First-principles data

Formula	Symmetry	lab value	Method	Volume per atom [A^3/atom]
tetragonal Ag2CdSnTe4	I-42m	-	HSE06	34.1
tetragonal GaTi2W	P4/mmm	-	r2SCAN	15.8
orthorhombic C3Cr2V2	Cmcm	-	r2SCAN	9.4
tetragonal As2Co2K	I4/mmm	-	r2SCAN+rVV10	18.7
orthorhombic CoFe2Sn3	Cmmm	-	r2SCAN	18.2
hexagonal CoGeMn	P63mc	-	r2SCAN	12.8
RbBa2P5O15	Pc	volume = 14.94 Å³/atom (173 K, diffraction)	r2SCAN+rVV10	14.8
Mg3CdO4	Pmn21	-	r2SCAN+rVV10	12.7
rhombohedral CdGaSbTe	R3m	-	HSE06+D3	30.3
Pr4GaGe3	Pmm2	-	PBEsol	25.2
tetragonal O4PbZr	I41/a	-	r2SCANh	12.0
orthorhombic Ge2Si2Sm3	Immm	-	r2SCAN	22.2
trigonal Ba9In3O2	P-3m1	-	r2SCAN	37.3
orthorhombic Ga9Ir3Sc2	Cmcm	-	r2SCAN	15.8
weberite-type Na2O7Te2	-	-	r2SCANh	12.3
AsTeS3	P21/m	-	r2SCAN+rVV10	24.1
cubic GdRh	Pm-3m	volume = 20.27 Å³/atom (diffraction)	r2SCAN	20.5
monoclinic IO5Sb	C2/c	-	HSE06	13.5
rhombohedral B2O6PbTi	R-3	-	r2SCAN	11.4
trigonal Al6CuRu5	P-3m1	-	r2SCAN	13.2
chalcopyrite P2SiZn	-	-	r2SCAN+rVV10	18.8
orthorhombic MgS2Zn	Pna21	-	r2SCAN	21.1
tetragonal As4MoTa4	I4/m	-	r2SCAN	18.2
2H-Se2Ta	-	volume = 21.58 Å³/atom (diffraction)	rev-vdW-DF2	22.2
orthorhombic BaHgS2	Pmc21	volume = 27.86 Å³/atom (296 K, diffraction)	r2SCAN	28.4
orthorhombic Pd3Ru3Ta2	Pmmm	-	r2SCAN	14.8
Fe5Al6	I4/mmm	-	r2SCAN	12.3
orthorhombic Cr3Pt5	Cmmm	-	r2SCAN	14.6
monoclinic Ni2P3Zr2	C2/m	-	r2SCAN	15.1
Ge2Te3	C2/m	-	r2SCAN	38.9
orthorhombic BaCaO6Ti2	Amm2	-	HSE06	12.2
Cs2In6Ge3Te14	P-3m1	volume = 37.08 Å³/atom (293 K, diffraction)	r2SCAN	39.3